With DFT (PBE), we obtain for Pd4GeSi (space group P-6) a DOS within ~0.4 eV of E_F of 0.211 states/eV per atom.
Calculations on VO2 (vanadium(IV) oxide) (space group No. 139) with DFT (PBE) yield a DOS within ~0.4 eV of E_F of 0.398 states/eV per atom, a spin polarisation near the Fermi level of 73.91 % and a max. atomic spin moment m_s of 1.096 Bohr magnetons.
Measurements on Sc (P63/mmc) find a shear modulus of 29.1 GPa (CRC handbook value), a Young's modulus of 74.4 GPa (CRC handbook value) and a longitudinal speed of sound of 5.57 km/s. Measurements on Sc (α, P63/mmc) find a Poisson's ratio of 0.279. With DFT (PBEsol), we obtain for Sc (scandium) (space group No. 191) a DOS within ~0.4 eV of E_F of 1.774 states/eV per atom, a Voigt–Reuss–Hill shear modulus of 28.74 GPa, a VRH-averaged elastic modulus E of 73.62 GPa, an energy relative to hcp of 57.95 meV atom⁻¹, a Poisson's ratio (Voigt–Reuss–Hill average) of 0.281 and a polycrystalline longitudinal sound velocity of 5.444 km/s.
Calculations on CaPb2 (space group P63/mmc) with r2SCAN meta-GGA yield a DOS within ~0.4 eV of E_F of 0.376 states/eV per atom.
With DFT (PBEsol), we obtain for Al4HfTiC5 (space group No. 160) a DOS within ~0.4 eV of E_F of 0.172 states/eV per atom.
Calculations on W2MoReS8 (space group No. 25) ((010)-plane biaxial strain: +1.5%) with r2SCAN meta-GGA yield a DOS within ~0.4 eV of E_F of 0.232 states/eV per atom.
Calculations on W6ZnSiSe6 (space group P-6) (+2.25% uniaxial strain along [0001], other dimensions held) with DFT (PBE) yield a DOS within ~0.4 eV of E_F of 0.320 states/eV per atom, an E(ε) − E(0) of 7.697 meV atom⁻¹ and an applied uniaxial stress (σ > 0 for tension) of 5.791 GPa.
Calculations on LaPt2B (space group P6222) with DFT (PBE) yield a DOS within ~0.4 eV of E_F of 0.327 states/eV per atom.
With DFT (PBEsol), we obtain for Ni4B3 (space group No. 15) ((100)-plane biaxial strain: +1.5%) a DOS within ~0.4 eV of E_F of 0.445 states/eV per atom.
With PBE+D3(BJ), we obtain for WTaS4 (space group No. 164) a DOS within ~0.4 eV of E_F of 0.316 states/eV per atom.
Calculations on WMo2ReSe8 (space group No. 25) ((010)-plane biaxial strain: -2%) with optB88-vdW yield a DOS within ~0.4 eV of E_F of 0.216 states/eV per atom, an E(ε) − E(0) of 9.393 meV atom⁻¹ and an average in-plane stress (tensile positive) of -3.770 GPa.
With r2SCAN meta-GGA, we obtain for TaNBr (space group No. 164) a DOS within ~0.4 eV of E_F of 0.513 states/eV per atom.
Calculations on Ba2Fe4P3Br3 (space group No. 38) (+3% strain applied along the [100] axis) with DFT (PBEsol) yield a DOS within ~0.4 eV of E_F of 0.668 states/eV per atom, a spin polarisation near the Fermi level of -32.21 %, a max. atomic spin moment m_s of 2.468 Bohr magnetons, an E(ε) − E(0) of 3.543 meV atom⁻¹ and an applied uniaxial stress (σ > 0 for tension) of 1.795 GPa.
With DFT-LDA, we obtain for Sn5Ge11 (space group Pmm2) (-1.5% biaxial strain in the (010) plane) a DOS within ~0.4 eV of E_F of 0.057 states/eV per atom.
Calculations on BaCuF4 (space group Cmc21) (-2% uniaxial strain along [001]) with DFT (PBEsol) yield a DOS within ~0.4 eV of E_F of 0.330 states/eV per atom, an E(ε) − E(0) of 1.262 meV atom⁻¹ and an applied uniaxial stress (σ > 0 for tension) of -1.226 GPa.
Calculations on Cu2CoSnSe4 (space group Fmm2) (+0.75% shear strain between [100] and [010]) with DFT-LDA yield a DOS within ~0.4 eV of E_F of 0.603 states/eV per atom, a max. atomic spin moment m_s of 1.263 Bohr magnetons, an E(ε) − E(0) of 0.040 meV atom⁻¹ and a tangential stress of 0.078 GPa.